Relaxed structures from a DFT study of Pd on In's site in InN (P63mc)

They can include metastable forms and reference structures, such as a clean host or a free molecule. Learned potentials proposed many of the starting structures, and made any amorphous part.

A periodic cell (In35N36Pd, charge -1, atomic moments summing to 1.7 μB), relaxed in r2SCAN:
72
Lattice="10.6423 0 0 5.3212 9.2165 0 0 0 11.4437" pbc="T T T"
N 10.632 2.069 2.145
N 3.546 2.049 2.152
N 7.09 2.052 2.155
N 5.318 5.118 2.16
N 8.858 5.129 2.162
N 12.418 5.129 2.164
N 7.091 8.192 2.156
N 10.643 8.195 2.158
N 14.19 8.194 2.159
In 1.755 1.035 2.815
In 5.319 1.027 2.844
In 8.877 1.036 2.822
In 3.541 4.094 2.849
In 10.637 4.1 2.829
In 5.319 7.168 2.848
In 8.865 7.174 2.846
In 7.094 4.095 2.852
In 12.417 7.174 2.85
N 1.781 1.027 4.997
N 5.329 1.029 5.016
N 8.874 1.027 5.004
N 3.551 4.101 5.02
N 7.1 4.1 5.023
N 10.649 4.109 5.008
N 5.324 7.17 5.018
N 8.877 7.173 5.017
N 12.423 7.174 5.023
In 3.552 2.051 5.704
In 7.107 2.051 5.71
In 10.65 2.058 5.689
In 5.326 5.124 5.713
In 8.878 5.125 5.712
In 12.419 5.125 5.715
In 7.1 8.199 5.701
In 10.649 8.2 5.714
In 14.198 8.203 5.711
N 3.552 2.043 7.872
N 7.106 2.043 7.881
N 10.655 2.047 7.851
N 5.321 5.114 7.883
N 8.875 5.113 7.882
N 12.412 5.116 7.887
N 7.097 8.181 7.867
N 10.646 8.191 7.883
N 14.193 8.195 7.883
In 1.772 1.015 8.572
In 5.326 1.023 8.576
In 8.894 1.032 8.584
In 3.544 4.088 8.573
In 7.099 4.092 8.573
In 10.641 4.074 8.6
In 5.323 7.165 8.572
In 8.87 7.163 8.578
In 12.42 7.166 8.581
N 1.806 0.985 10.715
N 5.343 1.033 10.747
N 8.903 1.032 10.746
N 3.548 4.092 10.744
N 7.098 4.098 10.743
N 5.327 7.158 10.741
N 8.88 7.164 10.743
N 10.64 4.101 10.763
N 12.434 7.17 10.752
In 3.538 2.037 11.423
Pd 10.696 2.048 11.426
In 7.135 2.052 11.429
In 5.323 5.114 11.432
In 8.879 5.112 11.436
In 12.412 5.109 11.437
In 7.1 8.191 11.427
In 10.65 8.193 11.426
In 14.216 8.212 11.432

A periodic cell (In35N36Pd, charge +1), relaxed in r2SCAN with forces of up to 0.25 eV/Å left:
72
Lattice="10.6423 0 0 5.3212 9.2165 0 0 0 11.4437" pbc="T T T"
In 8.827 5.149 0.02
In 12.441 5.135 0.014
N 10.622 2.18 1.98
N 3.533 2.055 2.134
N 7.094 2.061 2.137
N 7.073 8.205 2.136
N 14.203 8.214 2.142
N 5.306 5.11 2.151
N 8.826 5.17 2.171
N 12.426 5.163 2.163
N 10.64 8.208 2.154
In 1.746 1.043 2.774
In 5.315 1.039 2.837
In 8.872 1.05 2.795
In 10.622 4.191 2.824
In 5.316 7.156 2.842
In 3.53 4.1 2.855
In 7.082 4.104 2.859
In 8.857 7.21 2.858
In 12.42 7.206 2.856
N 1.754 1.037 4.949
N 5.325 1.04 5.01
N 8.891 1.039 4.967
N 3.536 4.097 5.024
N 7.102 4.097 5.029
N 10.641 4.112 4.987
N 5.321 7.159 5.007
N 8.872 7.181 5.024
N 12.424 7.181 5.024
In 3.536 2.045 5.69
In 7.111 2.047 5.7
In 10.649 2.076 5.69
In 5.318 5.112 5.702
In 8.874 5.13 5.71
In 12.408 5.129 5.711
In 7.086 8.202 5.676
In 10.647 8.208 5.704
In 14.204 8.205 5.688
N 7.087 8.16 7.847
N 3.535 2.016 7.875
N 7.121 2.018 7.889
N 10.658 2.044 7.855
N 5.314 5.083 7.87
N 8.884 5.097 7.894
N 12.389 5.101 7.898
N 10.643 8.185 7.873
N 14.198 8.177 7.868
In 1.762 0.981 8.54
In 8.91 1.004 8.542
In 8.871 7.158 8.549
In 5.326 1.01 8.556
In 3.534 4.074 8.553
In 7.096 4.08 8.557
In 10.635 4.06 8.615
In 5.322 7.13 8.551
In 12.414 7.161 8.552
N 1.666 0.971 10.736
N 5.341 1.033 10.738
N 3.519 4.066 10.725
N 7.107 4.08 10.726
N 5.327 7.103 10.721
N 8.887 7.172 10.72
N 12.429 7.181 10.729
N 9.049 1.034 10.759
N 10.607 4.044 10.873
In 3.518 2.031 11.418
In 7.149 2.052 11.423
Pd 10.682 2.081 11.393
In 5.312 5.064 11.429
In 7.081 8.131 11.417
In 10.649 8.194 11.432
In 14.239 8.154 11.429

A periodic cell (In35N36Pd, charge +1, atomic moments summing to 1.7 μB), relaxed in r2SCAN with forces of up to 0.28 eV/Å left:
72
Lattice="10.6423 0 0 5.3212 9.2165 0 0 0 11.4437" pbc="T T T"
In 3.545 2.054 0.005
In 8.827 5.132 0.008
In 12.417 5.111 0.004
In 7.088 8.148 0.009
N 7.123 2.058 2.147
N 10.714 2.081 2.052
N 14.213 8.209 2.146
N 3.577 2.05 2.159
N 5.321 5.118 2.161
N 8.869 5.131 2.164
N 12.434 5.137 2.158
N 7.11 8.18 2.165
N 10.657 8.197 2.163
In 1.813 1.012 2.83
In 8.902 1.042 2.814
In 10.653 4.126 2.832
In 5.35 1.028 2.851
In 3.55 4.095 2.864
In 7.098 4.104 2.858
In 5.332 7.165 2.856
In 8.887 7.174 2.867
In 12.435 7.184 2.851
N 1.787 1.024 4.997
N 5.337 1.032 5.021
N 8.895 1.036 4.987
N 3.549 4.095 5.032
N 7.104 4.103 5.025
N 10.652 4.101 4.999
N 5.333 7.171 5.023
N 8.883 7.173 5.034
N 12.434 7.174 5.021
In 3.556 2.045 5.713
In 7.114 2.054 5.7
In 10.668 2.058 5.691
In 5.325 5.123 5.708
In 8.881 5.122 5.71
In 12.419 5.126 5.715
In 7.105 8.199 5.71
In 10.659 8.201 5.709
In 14.206 8.203 5.7
N 3.527 2.028 7.897
N 7.093 2.043 7.88
N 10.645 2.043 7.854
N 5.305 5.109 7.876
N 8.865 5.111 7.889
N 12.39 5.108 7.899
N 7.088 8.188 7.888
N 10.642 8.189 7.88
N 14.187 8.189 7.88
In 8.878 1.027 8.527
In 1.746 1.015 8.582
In 5.318 1.017 8.562
In 3.534 4.085 8.562
In 7.08 4.096 8.562
In 10.622 4.068 8.578
In 5.316 7.153 8.563
In 8.869 7.165 8.56
In 12.41 7.165 8.562
N 5.332 1.029 10.742
N 8.968 1.086 10.721
N 3.523 4.082 10.733
N 7.078 4.106 10.732
N 5.322 7.152 10.734
N 8.882 7.173 10.734
N 12.426 7.171 10.741
N 1.685 1.021 10.805
N 10.591 4.013 10.796
In 7.113 2.078 11.431
Pd 10.651 2.051 11.409
In 5.296 5.107 11.439
In 10.649 8.195 11.442
In 14.221 8.194 11.43

A periodic cell (In35N36Pd, charge +3), relaxed in r2SCAN with forces of up to 0.10 eV/Å left:
72
Lattice="10.6423 0 0 5.3212 9.2165 0 0 0 11.4437" pbc="T T T"
In 3.585 2.099 0.013
In 7.072 2.097 0.009
In 5.332 5.13 0.002
In 8.833 5.129 0.001
In 12.472 5.12 0.004
In 7.082 8.154 0.009
In 10.646 8.195 0.009
In 14.215 8.152 0.009
N 10.654 2.029 1.953
N 8.869 5.117 2.147
N 12.43 5.114 2.148
N 3.562 2.052 2.156
N 7.093 2.055 2.152
N 5.328 5.123 2.163
N 7.102 8.182 2.154
N 10.649 8.189 2.168
N 14.197 8.18 2.154
In 1.825 0.996 2.83
In 8.826 0.995 2.833
In 10.646 4.134 2.828
In 5.329 1.013 2.869
In 3.561 4.098 2.87
In 7.094 4.1 2.868
In 5.328 7.164 2.869
In 8.881 7.166 2.863
In 12.413 7.164 2.864
N 1.775 1.031 4.982
N 5.329 1.03 5.032
N 8.885 1.03 4.984
N 3.556 4.098 5.032
N 7.109 4.098 5.032
N 10.651 4.086 4.983
N 5.333 7.178 5.033
N 8.874 7.17 5.03
N 12.43 7.169 5.029
In 10.652 2.047 5.688
In 3.553 2.052 5.708
In 7.108 2.052 5.708
In 5.332 5.125 5.705
In 8.881 5.12 5.707
In 12.424 5.119 5.705
In 7.104 8.2 5.71
In 10.651 8.195 5.708
In 14.199 8.196 5.708
N 3.534 2.041 7.898
N 7.105 2.04 7.898
N 10.64 2.044 7.853
N 5.324 5.12 7.873
N 8.88 5.113 7.899
N 12.406 5.113 7.895
N 7.096 8.208 7.901
N 10.642 8.19 7.877
N 14.189 8.202 7.896
In 1.754 1.04 8.543
In 5.321 1.015 8.55
In 8.886 1.032 8.537
In 10.644 4.072 8.531
In 3.557 4.101 8.553
In 7.088 4.099 8.555
In 5.321 7.161 8.554
In 8.877 7.172 8.556
In 12.408 7.172 8.553
N 5.325 1.023 10.735
N 3.564 4.104 10.724
N 7.099 4.103 10.725
N 5.327 7.174 10.726
N 8.879 7.176 10.733
N 12.418 7.17 10.736
N 1.635 1.133 10.822
N 9 1.108 10.808
N 10.657 3.927 10.787
Pd 10.632 2.047 11.424

A periodic cell (In35N36Pd, charge -3), relaxed in r2SCAN with forces of up to 0.24 eV/Å left:
72
Lattice="10.6423 0 0 5.3212 9.2165 0 0 0 11.4437" pbc="T T T"
Pd 10.638 2.493 0.309
N 8.876 5.093 2.148
N 12.42 5.088 2.139
N 7.113 8.134 2.148
N 14.186 8.134 2.146
N 10.651 8.169 2.146
N 3.566 2.021 2.157
N 7.087 2.02 2.159
N 5.327 5.096 2.15
N 10.643 1.876 2.301
In 1.811 0.958 2.84
In 5.326 0.996 2.846
In 8.837 0.956 2.847
In 10.646 3.999 2.766
In 3.551 4.065 2.826
In 7.101 4.065 2.827
In 5.328 7.147 2.841
In 8.883 7.13 2.829
In 12.415 7.126 2.827
N 1.817 0.996 5.019
N 5.338 1.009 5.021
N 8.855 0.995 5.024
N 3.571 4.079 4.997
N 7.101 4.076 4.998
N 10.658 4.069 4.959
N 5.334 7.159 5.017
N 8.887 7.16 5.001
N 12.427 7.159 5
In 3.566 2.036 5.721
In 7.111 2.035 5.726
In 10.66 2.012 5.658
In 5.338 5.111 5.705
In 8.886 5.103 5.658
In 12.432 5.104 5.662
In 7.116 8.179 5.725
In 10.659 8.178 5.71
In 14.201 8.179 5.729
N 10.659 2.043 7.814
N 8.86 5.133 7.815
N 12.455 5.135 7.82
N 3.559 2.046 7.881
N 7.116 2.043 7.888
N 5.337 5.126 7.872
N 7.108 8.21 7.887
N 10.657 8.191 7.878
N 14.206 8.216 7.895
In 10.656 4.099 8.472
In 5.333 1.025 8.59
In 3.56 4.094 8.563
In 7.113 4.095 8.564
In 5.336 7.178 8.577
In 8.875 7.163 8.582
In 12.437 7.167 8.579
In 1.756 1.052 8.651
In 8.921 1.058 8.652
N 10.655 4.212 10.559
N 3.578 4.1 10.731
N 7.089 4.099 10.732
N 5.338 7.184 10.744
N 8.873 7.156 10.747
N 12.452 7.171 10.749
N 5.34 1.03 10.755
N 1.765 1.073 10.78
N 8.937 1.097 10.796
In 3.528 2.039 11.419
In 7.148 2.042 11.423
In 5.335 5.14 11.42
In 8.896 5.079 11.403
In 12.419 5.089 11.393
In 10.656 8.186 11.409
In 7.104 8.26 11.414
In 14.229 8.271 11.417

A periodic cell (In35N36Pd, charge -2, atomic moments summing to 1 μB), relaxed in r2SCAN with forces of up to 0.12 eV/Å left:
72
Lattice="10.6423 0 0 5.3212 9.2165 0 0 0 11.4437" pbc="T T T"
Pd 10.69 2.18 0.048
N 8.885 5.087 2.14
N 12.417 5.09 2.138
N 3.564 2.024 2.161
N 7.102 2.023 2.155
N 10.661 1.95 2.229
N 5.328 5.099 2.158
N 7.11 8.15 2.161
N 10.652 8.172 2.151
N 14.193 8.153 2.155
In 1.792 0.983 2.849
In 5.333 1.002 2.847
In 8.878 0.987 2.838
In 10.652 4.021 2.799
In 3.549 4.071 2.837
In 7.107 4.07 2.834
In 8.884 7.132 2.834
In 12.42 7.133 2.834
In 5.328 7.149 2.853
N 1.814 1.002 5.027
N 5.34 1.014 5.02
N 8.869 1.004 5.018
N 3.568 4.083 5.008
N 7.104 4.082 5.004
N 10.66 4.086 4.987
N 5.336 7.159 5.026
N 8.887 7.16 5.004
N 12.432 7.159 5.006
In 3.569 2.038 5.722
In 7.116 2.038 5.715
In 10.663 2.029 5.665
In 5.338 5.111 5.711
In 8.885 5.109 5.681
In 12.432 5.11 5.688
In 7.118 8.182 5.723
In 10.661 8.181 5.708
In 14.203 8.186 5.72
N 10.657 2.06 7.825
N 8.857 5.135 7.839
N 12.443 5.133 7.849
N 3.556 2.046 7.89
N 7.109 2.048 7.884
N 5.329 5.125 7.88
N 7.102 8.206 7.89
N 10.655 8.193 7.877
N 14.204 8.21 7.889
In 10.646 4.11 8.518
In 1.753 1.047 8.61
In 5.332 1.024 8.583
In 8.909 1.053 8.602
In 3.553 4.096 8.572
In 7.106 4.098 8.567
In 5.331 7.175 8.579
In 8.875 7.17 8.579
In 12.433 7.171 8.579
N 10.64 4.186 10.629
N 3.559 4.101 10.742
N 7.095 4.104 10.737
N 5.334 7.174 10.748
N 8.871 7.183 10.744
N 12.45 7.187 10.749
N 1.768 1.041 10.762
N 5.339 1.038 10.754
N 8.92 1.065 10.755
In 3.535 2.047 11.431
In 7.142 2.053 11.425
In 5.328 5.128 11.43
In 8.891 5.114 11.403
In 12.403 5.111 11.4
In 7.097 8.231 11.433
In 10.657 8.192 11.419
In 14.226 8.246 11.428

A periodic cell (In35N36Pd, atomic moments summing to 2.5 μB), relaxed in r2SCAN with forces of up to 0.26 eV/Å left:
72
Lattice="10.6423 0 0 5.3212 9.2165 0 0 0 11.4437" pbc="T T T"
N 10.643 2.038 2.103
N 3.554 2.05 2.161
N 7.091 2.049 2.157
N 5.325 5.12 2.162
N 8.869 5.119 2.159
N 12.423 5.118 2.16
N 7.1 8.185 2.158
N 10.645 8.19 2.158
N 14.19 8.184 2.157
In 1.775 1.023 2.822
In 5.323 1.02 2.85
In 8.868 1.021 2.823
In 10.645 4.086 2.822
In 12.416 7.165 2.85
In 3.551 4.096 2.856
In 7.097 4.094 2.853
In 5.324 7.169 2.852
In 8.873 7.166 2.851
N 1.782 1.027 4.999
N 5.329 1.027 5.021
N 8.879 1.027 5
N 3.558 4.1 5.026
N 7.106 4.099 5.024
N 10.652 4.095 5
N 5.332 7.173 5.022
N 8.877 7.169 5.022
N 12.425 7.169 5.021
In 3.553 2.049 5.708
In 7.109 2.048 5.706
In 10.652 2.049 5.696
In 5.332 5.126 5.711
In 8.884 5.119 5.709
In 12.421 5.12 5.709
In 7.105 8.201 5.709
In 10.652 8.196 5.71
In 14.199 8.2 5.705
N 3.544 2.045 7.882
N 7.099 2.043 7.88
N 10.642 2.043 7.858
N 5.324 5.12 7.88
N 8.876 5.114 7.885
N 12.413 5.114 7.883
N 7.097 8.198 7.884
N 10.644 8.19 7.88
N 14.19 8.195 7.879
In 1.762 1.033 8.581
In 5.322 1.022 8.568
In 8.88 1.028 8.577
In 3.55 4.095 8.569
In 7.096 4.093 8.568
In 10.645 4.076 8.579
In 5.322 7.168 8.568
In 8.871 7.166 8.57
In 12.417 7.166 8.568
N 5.325 1.032 10.742
N 3.565 4.106 10.738
N 7.102 4.105 10.737
N 5.331 7.174 10.737
N 8.877 7.171 10.741
N 12.424 7.166 10.741
N 8.889 1.04 10.757
N 1.757 1.054 10.761
N 10.657 4.065 10.755
Pd 10.647 2.046 11.417
In 3.551 2.069 11.439
In 7.105 2.066 11.436
In 5.333 5.13 11.435
In 8.877 5.114 11.436
In 12.432 5.111 11.438
In 7.096 8.201 11.436
In 10.65 8.196 11.432
In 14.206 8.195 11.435

A periodic cell (In35N36Pd, charge +2, atomic moments summing to 0.8 μB), relaxed in r2SCAN with forces of up to 0.25 eV/Å left:
72
Lattice="10.6423 0 0 5.3212 9.2165 0 0 0 11.4437" pbc="T T T"
In 8.827 5.139 0.003
In 12.455 5.126 0.004
N 10.639 2.104 1.962
N 3.545 2.053 2.141
N 7.092 2.059 2.141
N 12.425 5.137 2.15
N 7.086 8.192 2.142
N 14.198 8.2 2.142
N 5.313 5.116 2.153
N 8.845 5.143 2.152
N 10.643 8.198 2.157
In 1.784 1.017 2.796
In 5.32 1.027 2.848
In 8.848 1.024 2.811
In 10.63 4.159 2.815
In 3.542 4.098 2.859
In 7.085 4.104 2.86
In 5.319 7.16 2.851
In 8.867 7.187 2.856
In 12.416 7.184 2.855
N 1.762 1.033 4.96
N 5.325 1.034 5.016
N 8.886 1.035 4.972
N 3.543 4.096 5.025
N 7.103 4.098 5.027
N 10.644 4.098 4.975
N 5.325 7.168 5.015
N 8.871 7.175 5.023
N 12.425 7.174 5.023
In 3.542 2.046 5.695
In 7.107 2.049 5.699
In 10.649 2.062 5.684
In 5.322 5.119 5.7
In 8.877 5.124 5.703
In 12.412 5.123 5.703
In 7.092 8.2 5.691
In 10.647 8.201 5.702
In 14.201 8.2 5.694
N 10.647 2.043 7.849
N 3.533 2.026 7.882
N 7.109 2.029 7.889
N 5.315 5.1 7.868
N 8.879 5.104 7.891
N 12.396 5.106 7.892
N 7.089 8.183 7.872
N 10.641 8.186 7.871
N 14.193 8.19 7.878
In 1.756 1.01 8.538
In 5.321 1.011 8.55
In 8.895 1.019 8.531
In 3.543 4.085 8.548
In 5.319 7.144 8.55
In 8.872 7.163 8.547
In 12.41 7.166 8.546
In 7.089 4.089 8.55
In 10.638 4.065 8.565
N 5.33 1.026 10.732
N 3.539 4.083 10.72
N 7.099 4.094 10.72
N 5.326 7.141 10.72
N 8.881 7.175 10.722
N 12.424 7.175 10.728
N 1.654 1.043 10.77
N 9.011 1.076 10.776
N 10.625 3.99 10.824
In 3.548 2.062 11.434
In 7.103 2.078 11.435
Pd 10.642 2.061 11.403
In 5.319 5.098 11.432
In 7.082 8.146 11.432
In 10.646 8.193 11.439
In 14.226 8.156 11.435

A periodic cell (In69N70Pd, charge +1, atomic moments summing to 1.7 μB), relaxed in r2SCAN:
140
Lattice="10.6423 6.1444 -5.7219 3.5474 12.2887 5.7219 12.4161 -3.0722 5.7219" pbc="T T T"
N 10.694 8.225 -3.652
N 8.881 5.136 -3.581
N 12.421 5.11 -3.558
In 7.1 4.108 -2.884
In 10.643 4.094 -2.87
In 8.89 7.184 -2.91
In 12.436 7.16 -2.893
N 1.694 1.009 -0.66
N 7.092 4.101 -0.714
N 10.643 4.093 -0.703
N 14.202 4.091 -0.694
N 17.772 4.101 -0.704
N 8.88 7.176 -0.74
N 12.411 7.168 -0.725
N 15.96 7.164 -0.708
N 10.64 10.238 -0.721
N 14.188 10.24 -0.705
N 12.411 13.314 -0.707
In 3.527 2.049 -0.002
In 10.637 2.045 -0.013
In 14.185 2.043 -0.003
In 7.081 2.052 -0.022
In 5.313 5.116 -0.02
In 8.87 5.126 -0.026
In 12.42 5.12 -0.02
In 15.978 5.119 -0.013
In 19.537 5.145 -0.022
In 7.099 8.191 -0.026
In 10.646 8.195 -0.016
In 14.186 8.19 -0.021
In 17.725 8.196 -0.015
In 8.87 11.27 -0.019
In 12.413 11.265 -0.019
In 15.962 11.265 -0.016
In 14.187 14.327 -0.015
N 7.092 2.051 2.147
N 5.318 5.119 2.149
N 8.869 5.122 2.146
N 19.527 5.125 2.142
N 7.097 8.192 2.145
N 14.186 8.188 2.15
N 5.324 -1.028 2.159
N 3.556 2.049 2.156
N 10.643 2.043 2.163
N 14.169 2.033 2.178
N 17.732 2.046 2.156
N 1.778 5.127 2.157
N 12.416 5.12 2.15
N 15.965 5.111 2.158
N 10.641 8.192 2.151
N 17.733 8.188 2.155
N 21.277 8.202 2.166
N 8.868 11.266 2.151
N 12.41 11.266 2.151
N 15.961 11.265 2.156
N 19.509 11.266 2.156
N 10.637 14.345 2.159
N 14.185 14.339 2.155
N 17.738 14.336 2.155
In 5.327 1.02 2.845
In 8.862 1.028 2.838
In 15.959 1.021 2.847
In 3.549 4.097 2.85
In 7.094 4.099 2.84
In 10.642 4.096 2.84
In 14.184 4.09 2.843
In 17.747 4.096 2.838
In 5.322 7.168 2.839
In 8.868 7.168 2.845
In 12.413 7.166 2.845
In 15.958 7.164 2.842
In 23.059 7.192 2.834
In 7.095 10.24 2.839
In 10.64 10.24 2.844
In 14.185 10.238 2.837
In 17.736 10.239 2.841
In 8.863 13.313 2.843
In 12.411 13.313 2.844
In 15.961 13.315 2.842
In 12.398 0.997 2.853
In 19.505 7.171 2.853
In 21.282 10.252 2.857
In 19.508 13.312 2.853
In 17.746 16.377 2.856
N 10.739 -1.985 4.989
N 8.856 1.032 5.008
N 15.944 1.012 5.017
N 7.093 4.096 5.011
N 10.642 4.09 5.013
N 14.172 4.066 5.016
N 17.739 4.091 5.008
N 5.32 7.168 5.011
N 8.867 7.167 5.015
N 12.412 7.162 5.017
N 15.958 7.155 5.015
N 19.509 7.171 5.02
N 3.549 10.23 5.007
N 7.093 10.241 5.011
N 10.637 10.238 5.016
N 14.185 10.237 5.01
N 17.74 10.235 5.012
N 21.288 10.255 5.028
N 8.841 13.311 5.016
N 12.405 13.314 5.016
N 15.961 13.317 5.014
N 19.513 13.314 5.029
N 23.082 13.344 5.019
N 12.357 0.947 5.068
Pd 12.425 -1.015 5.687
In 14.181 2.025 5.722
In 10.599 2.058 5.728
In 8.863 5.12 5.707
In 12.411 5.117 5.711
In 15.958 5.104 5.699
In 7.093 8.188 5.706
In 10.639 8.19 5.71
In 14.187 8.188 5.699
In 17.73 8.188 5.707
In 5.313 11.224 5.726
In 8.865 11.261 5.71
In 12.412 11.264 5.699
In 15.964 11.264 5.68
In 19.504 11.263 5.718
In 23.066 11.281 5.71
In 21.29 14.341 5.708
In 24.869 14.352 5.7
N 15.968 11.265 7.848
N 12.413 5.126 7.882
N 15.963 5.116 7.868
N 10.639 8.191 7.882
N 14.192 8.195 7.876
N 17.734 8.194 7.882
N 12.418 11.266 7.875
N 19.49 11.255 7.898
In 14.203 10.249 8.523
In 14.188 4.103 8.568
In 12.417 7.175 8.567
In 15.963 7.161 8.559
In 10.648 10.239 8.566
In 17.71 10.236 8.576

A periodic cell (In69N70Pd, charge +3), relaxed in r2SCAN:
140
Lattice="10.6423 6.1444 -5.7219 3.5474 12.2887 5.7219 12.4161 -3.0722 5.7219" pbc="T T T"
N 10.643 8.192 -3.763
N 8.877 5.12 -3.573
N 12.413 5.116 -3.572
In 7.089 4.093 -2.876
In 10.643 4.085 -2.862
In 12.449 7.15 -2.898
In 8.837 7.15 -2.892
N 1.628 1.106 -0.653
N 7.098 4.1 -0.711
N 10.646 4.095 -0.699
N 14.2 4.099 -0.702
N 17.773 4.099 -0.707
N 8.885 7.178 -0.741
N 12.402 7.177 -0.746
N 15.962 7.167 -0.712
N 10.643 10.225 -0.744
N 14.192 10.242 -0.706
N 12.413 13.312 -0.711
In 10.637 2.045 -0.016
In 14.187 2.049 -0.017
In 3.559 2.083 -0.002
In 7.084 2.052 -0.023
In 5.335 5.13 -0.016
In 8.873 5.123 -0.019
In 12.42 5.124 -0.022
In 15.973 5.125 -0.015
In 19.5 5.157 0
In 7.099 8.196 -0.02
In 10.645 8.194 0.001
In 14.188 8.195 -0.022
In 17.723 8.203 -0.015
In 8.873 11.267 -0.021
In 12.417 11.263 -0.02
In 15.968 11.268 -0.014
In 14.19 14.319 -0.015
N 3.545 2.055 2.146
N 7.088 2.053 2.145
N 1.777 5.116 2.145
N 5.32 5.121 2.148
N 8.87 5.125 2.148
N 12.417 5.129 2.146
N 19.515 5.128 2.15
N 7.098 8.194 2.148
N 14.185 8.189 2.145
N 21.28 8.192 2.15
N 8.875 11.264 2.147
N 12.409 11.264 2.146
N 5.323 -1.022 2.158
N 10.647 2.044 2.173
N 14.18 2.042 2.172
N 17.741 2.051 2.151
N 15.965 5.12 2.154
N 10.643 8.194 2.157
N 17.735 8.189 2.152
N 15.962 11.265 2.156
N 19.512 11.263 2.151
N 10.641 14.34 2.155
N 14.185 14.339 2.152
N 17.735 14.34 2.151
In 5.328 1.022 2.845
In 8.856 1.032 2.834
In 12.413 1.003 2.8
In 15.971 1.03 2.834
In 7.095 4.101 2.84
In 10.646 4.105 2.833
In 14.186 4.102 2.832
In 17.731 4.095 2.845
In 5.324 7.169 2.839
In 8.869 7.17 2.849
In 15.958 7.171 2.844
In 23.058 7.207 2.826
In 7.102 10.242 2.833
In 14.184 10.239 2.833
In 17.736 10.24 2.84
In 8.87 13.309 2.834
In 12.414 13.309 2.845
In 15.961 13.315 2.84
In 19.506 13.311 2.845
In 3.557 4.103 2.857
In 12.417 7.172 2.852
In 19.501 7.177 2.86
In 10.644 10.241 2.852
In 21.284 10.255 2.85
In 17.749 16.378 2.85
N 8.867 1.026 5.006
N 15.965 1.026 5.005
N 7.1 4.098 5.009
N 10.658 4.072 5.008
N 14.171 4.067 5.008
N 17.741 4.098 5.01
N 5.324 7.173 5.009
N 8.869 7.17 5.016
N 12.414 7.163 5.023
N 15.956 7.161 5.021
N 19.512 7.173 5.023
N 3.548 10.238 5.005
N 10.636 10.243 5.023
N 14.18 10.236 5.009
N 17.742 10.235 5.014
N 21.291 10.249 5.02
N 7.081 10.268 5.009
N 8.832 13.312 5.009
N 12.405 13.311 5.022
N 15.96 13.32 5.015
N 19.513 13.315 5.023
N 23.077 13.343 5.015
N 10.786 -1.966 5.068
N 12.415 0.861 5.065
Pd 12.418 -1.024 5.696
In 10.604 2.049 5.72
In 14.224 2.043 5.718
In 8.869 5.119 5.705
In 12.416 5.121 5.712
In 15.961 5.11 5.697
In 7.092 8.195 5.705
In 10.641 8.192 5.713
In 14.186 8.194 5.705
In 17.731 8.191 5.706
In 5.3 11.23 5.722
In 8.868 11.265 5.713
In 12.414 11.262 5.705
In 15.96 11.264 5.657
In 19.509 11.263 5.704
In 23.066 11.271 5.707
In 21.285 14.338 5.706
In 24.857 14.31 5.721
N 15.962 11.266 7.839
N 12.418 5.122 7.88
N 15.963 5.114 7.866
N 10.639 8.191 7.883
N 14.192 8.204 7.896
N 17.734 8.201 7.895
N 12.426 11.263 7.896
N 19.499 11.262 7.894
In 14.209 10.253 8.524
In 17.716 10.252 8.52
In 14.19 4.104 8.568
In 12.412 7.171 8.562
In 15.962 7.155 8.555
In 10.642 10.237 8.562
